Calculated properties

Crystal; Space group; Case; Functional; Remark; ω_max(Γ) [cm^-1]; observed
BiTe; Fm-3m, no. 225; -; DFT-PBEsol; without LO-TO splitting; 104; BiTe (P-3m1): highest zone-centre phonon 128 cm⁻¹ (film, Raman at room temperature)
ZnRhF6; R-3, no. 148; +2.4% biaxial strain in the (0001) plane; SevenNet-0 (machine-learned potential); without LO-TO splitting; 588; -